Computed values

With GW (G₀W₀@HSE06), we obtain for AgVTeO$_6$ [P$\bar{3}$1c, no. 163] a calculated band gap of 1.45 eV.

Calculations on KNa(O$_2$)$_2$ [P2/c, no. 13] with r²SCAN yield a calculated band gap of 0.76 eV.

With G₀W₀@r2SCAN, we obtain for hexagonal LaBr3 [P63/m] (on the r2SCAN+rVV10 structure) a calculated band gap of 5.56 eV. Experiment gives LaBr3 (P63/m) an optical gap of 5.4 eV (10 K, synchrotron luminescence excitation spectra).

Calculations on zircon-type neodymium chromate(V) with HSE06 (remark: 4f levels left out) yield a calculated band gap of 2.21 eV.

Calculations on Cs$_5$OBr$_2$ [C2, no. 5] with r2SCAN+rVV10 yield a calculated band gap of 0.15 eV.

With GW (G₀W₀@HSE06), we obtain for Cu$_3$AsO$_4$ [P$\bar{4}$3m, no. 215] a calculated band gap of 1.14 eV.

Calculations on a random alloy of In$_2$O$_{2.938}$Se$_{0.062}$ [Ia$\bar{3}$, no. 206] with HSE06 yield a calculated band gap of 1.74 eV.

With GW (G₀W₀@r2SCAN), we obtain for Ba$_2$CuO$_2$Br [R$\bar{3}$m, no. 166] a calculated band gap of 4.26 eV.

With GW (G₀W₀@r2SCAN), we obtain for body-centered cubic trisilver phosphate a calculated band gap of 2.41 eV.

With HSE06, we obtain for Ni$_3$MnS$_4$ [P$\bar{4}$3m, no. 215] a calculated band gap of 0.91 eV.

With GW (G₀W₀@r2SCAN), we obtain for BaZnAsF [P4/nmm] a calculated band gap of 1.33 eV.

With GW (G₀W₀@r2SCAN), we obtain for Ag$_2$In$_2$Se$_3$S [C2, no. 5] a calculated band gap of 1.36 eV.

Calculations on CdZn$_4$O$_5$ [I$\bar{4}$m2, no. 119] with GW (G₀W₀@r2SCAN) yield a calculated band gap of 2.24 eV.

With GW (G₀W₀@HSE06), we obtain for SrZnSbF [P4/nmm, no. 129] a calculated band gap of 1.01 eV.

Calculations on Hf$_2$Bi [I4/mmm, no. 139] with r²SCAN yield a calculated band gap of 0.00 eV.

Calculations on Cu2SiTe2Se [Cmc21] with GW (G₀W₀@r2SCAN) yield a calculated band gap of 1.08 eV.

With HSE06, we obtain for Cs$_2$NiI$_4$ [P4/mmm, no. 123] a calculated band gap of 2.11 eV.

Calculations on Cs$_2$RbNiCl$_6$ [Fm$\bar{3}$m, no. 225] with HSE06 yield a calculated band gap of 0.57 eV.

With GW (G₀W₀@HSE06), we obtain for Cd$_4$ZnO$_5$ [R3m, no. 160] a calculated band gap of 1.77 eV. In the lab, Cd0.8Zn0.2O (alloy, Fm-3m) shows an optical gap of 2.52 eV (film, Optical gap).

With GW (G₀W₀@r2SCAN), we obtain for AgZnInSe3 [Cm] a calculated band gap of 1.18 eV.

With GW (G₀W₀@HSE06), we obtain for ThCu$_2$P$_2$ [P$\bar{3}$m1, no. 164] a calculated band gap of 0.34 eV.

Calculations on BaAg$_2$Hg$_2$O$_4$ [P4/nbm, no. 125] with GW (G₀W₀@r2SCAN) yield a calculated band gap of 2.47 eV.

With HSE06, we obtain for a random alloy of CaCrAlO$_4$ [Pnma, no. 62] a calculated band gap of 4.90 eV.

With r²SCAN, we obtain for Mg2MnTcN4 [P2] a calculated band gap of 0.54 eV.